{"compound": "wurtzite-stannite CdCu2GeS4", "method": "r²SCAN", "ε_inf": 7.81}
{"compound": "PbSeO4", "space_group": "I41/a", "method": "r²SCAN", "electronic dielectric permittivity εel (r2SCAN meta-GGA)": 4.14}
{"compound": "Pb2OClF", "space_group": "Cmme", "method": "r²SCAN, of the electrons alone, at long wavelengths", "refractive index n": 2.101, "birefringence Δn": 0.084}
{"compound": "GaTeCl", "space_group": "P63mc", "method": "r²SCAN+D4", "principal component of the electric field gradient at the chlorine nucleus [10²¹ V/m²]": 19.74, "ηQ(Cl)": 0.00, "³⁵Cl nuclear quadrupole resonance frequency [MHz]": 19.49, "magnitude of the quadrupole coupling constant (QCC) of ³⁵Cl [MHz]": 38.99}
{"compound": "In2PdMg2", "space_group": "I4mm", "method": "r²SCAN+rVV10", "E_form [eV/atom]": -0.3}
{"compound": "MnSbSe2Cl", "space_group": "C2/m", "method": "r²SCAN+rVV10", "highest hole effective mass in any crystal direction [m₀]": 8.19, "vertical energy spacing from the valence band edge to the next band below [eV]": 0.30, "minimum interband spacing to the next-higher band over near-edge electron states [eV]": 0.39, "smallest separation ΔE_min to the next band for near-edge hole states [eV]": 0.20}
{"compound": "BrF3", "space_group": "Cmc21", "method": "r²SCAN with independent particles and HSE06's gap, at 589 nm", "refractive-index anisotropy Δn at 589 nm (when below the direct energy gap)": 0.529, "refractive index at 589 nm (for photon energies below the direct gap)": 1.74}
{"compound": "Cu2CaLi3", "space_group": "P6/mmm", "method": "r²SCAN", "cell volume per atom [Å^3/atom]": 18}
{"compound": "Bi2Pb5S8", "space_group": "P-3m1", "method": "r²SCAN+rVV10", "density ρ [g/cc]": 7.24, "energy above the convex hull of competing phases [meV per atom]": 16, "atomisation energy per atom [eV/atom]": 3.60}
{"compound": "Zr3MgN", "space_group": "Pm-3m", "method": "GGA-PBEsol", "square-wire resistivity ρ (w = 8 nm, T = 300 K) [micro-ohm cm]": 50.5}
{"compound": "Zn2Cu3Li", "space_group": "P-3m1", "method": "r²SCAN", "density ρ [g/cc]": 7.43, "energy above the convex hull of competing phases [meV per atom]": 23, "atomisation energy per atom [eV/atom]": 2.80, "total density of states (TDOS) at EF [per eV per atom]": 0.26}
{"compound": "Nd2BaS4", "space_group": "I-42d", "method": "r²SCAN", "remark": "4f moments left out", "net magnetic moment μ [μB/atom]": 0.0}
{"compound": "ZrCl4", "space_group": "P2/c", "method": "HSE06+D3", "calculated smallest valence-to-conduction band separation at the same k-point [eV]": 4.88, "density ρ [g/cc]": 2.88, "energy above the convex hull of competing phases [meV per atom]": -406, "measured": "density = 2.803 g/cm³ (monoclinic, 288 K)"}
{"compound": "SrNaAs", "space_group": "P-62m", "method": "r²SCAN", "density ρ [g/cc]": 3.80, "energy above the convex hull of competing phases [meV per atom]": -74, "atomisation energy per atom [eV/atom]": 2.98}
{"compound": "CuScSe2", "space_group": "P3m1", "method": "GGA-PBEsol", "E_form [eV/atom]": -1.1}
{"compound": "Ba6N3H2I", "space_group": "P-3m1", "method": "r²SCAN+rVV10", "Brillouin figure (n⁷p²/ρv)_max [10⁻⁹ m² s/kg]": 2549, "pressure derivative of the average refractive index (dn/dP) [10⁻³ per GPa]": 26.49, "stress-optical constant C_max [per TPa]": 63.9, "maximum acousto-optic figure of merit M2 for longitudinal waves [10⁻¹⁵ s³/kg]": 47.43}
{"compound": "CsCl-type AgBr", "space_group": "Pm-3m", "system": "compare: structure", "method": "GGA-PBEsol", "V0 (PBEsol) [Å^3/atom]": 21.29, "E_form at the PBEsol level [eV/atom]": -0.087, "measured": "AgBr (Fm-3m): volume = 24.04 Å³/atom (diffraction), formation enthalpy = -100.4 kJ/mol (298.15 K)"}
{"compound": "ZrI", "space_group": "P-3m1", "method": "rev-vdW-DF2", "density ρ [g/cc]": 6.32, "total density of states (TDOS) at EF [per eV per atom]": 0.76}
{"compound": "KSb3O4I2", "space_group": "P1", "method": "HSE06", "calculated smallest valence-to-conduction band separation at the same k-point [eV]": 3.07}
{"compound": "LiSb2", "space_group": "Fm-3m", "method": "r²SCAN, for the best-conducting or the mean polarisation", "lowest plasmon energy (best-conducting or mean polarization) [eV]": 4.71}
{"compound": "NaSrIrH6", "space_group": "F-43m", "method": "r²SCAN", "E_form [eV/atom]": -0.7}
{"compound": "Nb2BaO6", "space_group": "R3m", "method": "r²SCAN", "ε_inf": 4.78, "wavenumber of the lowest optical phonon at the Γ point [cm⁻¹]": 33, "highest zone-centre vibrational frequency including the LO shift [cm⁻¹]": 902, "average polar-mode frequency ⟨ω⟩ [cm⁻¹]": 51}
{"compound": "Lu2Si2O7", "space_group": "C2/m", "method": "HSE06", "calculated smallest valence-to-conduction band separation at the same k-point [eV]": 6.51, "density ρ [g/cc]": 6.20, "energy above the convex hull of competing phases [meV per atom]": -19, "measured": "optical gap = 7.15 eV (10 K, exciton peak in synchrotron VUV luminescence excitation), density = 6.23 g/cm³ (thortveitite type, monoclinic)"}
{"compound": "Pb3SrTe2I4", "space_group": "P-3m1", "method": "vdW-DF3-opt2", "density ρ [g/cc]": 6.16, "energy above the convex hull of competing phases [meV per atom]": 12}
{"compound": "FeRhO3", "space_group": "R-3", "method": "r²SCAN+U, averaged at 300 K", "⟨mh*⟩ [m₀]": 5.50}
{"compound": "Ru3CeSi2", "space_group": "P6/mmm", "method": "r²SCAN", "E_form [eV/atom]": -0.7}
{"compound": "W3O6(BO3)2", "space_group": "Cm", "method": "r²SCAN", "E_form [eV/atom]": -2.3}
{"compound": "NiSrN", "space_group": "P42/mmc", "method": "linear response in PBEsol", "electron-phonon coupling constant λ": 0.07}
{"compound": "TiZn2ON2", "space_group": "Cmc21", "method": "r²SCAN", "ratio of maximum to minimum directional lattice thermal conductivity at 300 K from the Boltzmann transport equation with the r2SCAN functional": 1.62, "lowest directional κL at 300 K (r2SCAN, phonon BTE) [W/m·K]": 5.40, "mean ratio of phonon line width to phonon frequency at 300 K (DFT-BTE, r2SCAN) [%]": 2.0, "largest principal value of the r2SCAN BTE lattice thermal conductivity tensor at 300 K [W/m·K]": 8.76, "phonon mean free path at 50% cumulative lattice thermal conductivity at 300 K (BTE, r2SCAN) [nm]": 42.1, "isotope-pure κph at T = 300 K, averaged over directions (BTE, r2SCAN) [W/m·K]": 6.76}
{"compound": "CaHAsO4", "space_group": "P1", "method": "HSE06", "calculated smallest valence-to-conduction band separation at the same k-point [eV]": 5.92}
{"compound": "Hg2SiTe4", "space_group": "I-4", "method": "HSE06", "cell volume per atom [Å^3/atom]": 33}
{"compound": "Rh3PtP2", "space_group": "P-4m2", "method": "r²SCAN", "r2SCAN electron-phonon resistivity at 300 K in the lowest-resistivity direction [micro-ohm cm]": 4.83, "resistivity ratio of the least conductive to the most conductive direction at the r2SCAN level": 1.04, "phonon contribution to the resistivity at 77 K (Ziman formula, r2SCAN meta-GGA) [micro-ohm cm]": 0.68, "temperature coefficient of the phonon-limited resistivity at 300 K in r2SCAN [% per K]": 0.38, "Drude relaxation time at 300 K (r2SCAN) [fs]": 36.7, "r2SCAN plasma frequency [eV]": 5.22}